First-principles data

vdW-DF2 run on α-manganic oxide [Pbca] finished: cell volume per atom = 11.2 A^3/atom; vs experiment: volume = 10.43 Å³/atom (diffraction)